DFT results

crystal & symmetry & case & experiment & theory & remark & result \\
\hline
monoclinic PbSnSTe & C2/m & uniaxially strained by +0.5% along [010] & - & DFT (PBE) & - & E_strain 0.124 meV atom⁻¹; σ (uniaxial, tension positive) 0.270 GPa \\
tetragonal ordered Sn0.5Ge0.5O2 & I41md & - & - & DFT (r2SCAN) & - & electron effective mass 0.22 m_e \\
MgZnTe2 & P-4m2 & - & - & PET-MAD-S 1.6 (machine-learned potential) & - & average volume per atom 31 Å^3/atom \\
zinc-blende ZnTe & - & - & highest zone-centre phonon 176.8 cm⁻¹ (inelastic neutron scattering at room temperature) & DFT (PBEsol) & without LO-TO splitting & highest optical phonon frequency at Γ 186 cm-1 \\